DFT results

crystal; space group; system; experimental value; functional; remark; calculated band gap [eV]
Li5BrCl4; R-3m; -; -; HSE06 hybrid DFT; -; 6.40
rhombohedral AlGeTe; R-3m, #166; -; -; DD-RSH-CAM with spin-orbit coupling; -; 1.43
Sr2Pt2Al; C2/c; -; -; r2SCAN meta-GGA; -; 0.00
orthorhombic BeSiN2; Pna21; -; -; HSE06 hybrid DFT; -; 6.50
tetragonal Tl2BeGeTe4; I-42m, #121; -; -; HSE06 hybrid DFT; -; 0.79
CuInSeS; I212121; -; CuInSeS (I-42d): band gap = 1.25 eV (powder, diffuse reflectance); r2SCAN+rVV10; -; 0.21
orthorhombic Hf5C4N; Immm, #71; -; -; r2SCAN meta-GGA; -; 0.00
tetragonal Ni6InTe2; I-4m2, #119; -; -; r2SCAN+rVV10; -; 0.00
monoclinic Rb3GdBr6; C2, #5; -; -; HSE06 hybrid DFT; -; 5.63
HgAlSbTe; R3m; -; -; HSE06 hybrid DFT; -; 0.96
cubic Cd3ZnSe4; P-43m, #215; -; -; G0W0 with spin-orbit coupling; -; 1.73
orthorhombic PbTm2S4; Pnma, #62; -; -; r2SCAN+rVV10; 4f levels left out; 2.65
monoclinic V2Mo2C3; C2/m, #12; -; -; r2SCAN meta-GGA; -; 0.00
hexagonal Y6CuBi2; P-62m, #189; spin-paired calculation; -; r2SCAN meta-GGA; -; 0.00
orthorhombic Cs12FeIr3F28; Immm, #71; -; -; HSE06 hybrid DFT; -; 0.11
TbCuW2O8; P-1; -; -; HSE06 hybrid DFT; 4f levels left out; 2.76
tetragonal PbHf24Ge7O64; P-42m, #111; -; -; HSE06 hybrid DFT; -; 4.74
NaPt4Ga2; P42/mnm; -; -; r2SCAN meta-GGA; -; 0.00
Y4Al2O9; P21/c; start: r²SCAN; -; GW (G0W0 from r2SCAN); -; 6.83
orthorhombic LiMoSbO6; Pna21, #33; -; -; HSE06 hybrid DFT; -; 3.84
triclinic Zn8Ti7RuN16; P1, #1; spin-paired calculation; -; r2SCANh; -; 1.44
orthorhombic HfNbB2; Amm2, #38; -; -; r2SCAN meta-GGA; -; 0.00
orthorhombic RbDyMgSe3; Cmcm, #63; -; -; HSE06 hybrid DFT; 4f levels left out; 3.26
tetragonal Rb4OBr2; I4/mmm, #139; -; -; HSE06 hybrid DFT; -; 1.71
Zn3BeTe4; I-42m; -; -; G0W0 with spin-orbit coupling; -; 2.82
orthorhombic RbVO3; Pbcm, #57; -; band gap = 3.1 eV (powder, 295 K, diffuse reflectance); HSE06 hybrid DFT; -; 4.68
Ba7MgSn12O32; Cm; -; -; DD-r2SCANH with spin-orbit coupling; -; 5.04
rhombohedral Sb8Te3; R-3m, #166; -; -; vdW-DF3-opt2; -; 0.00
Sr2LaTa3O11; Immm; -; -; HSE06 hybrid DFT; -; 4.58
Ag4SiO4; P42/n; -; -; HSE06 hybrid DFT; -; 1.85
rhombohedral MnSc16Ge15O56; R-3m, #166; -; -; HSE06 hybrid DFT; -; 4.44
Sr2Ga2O5; Pbca; -; -; DD-RSH-CAM with spin-orbit coupling; -; 6.60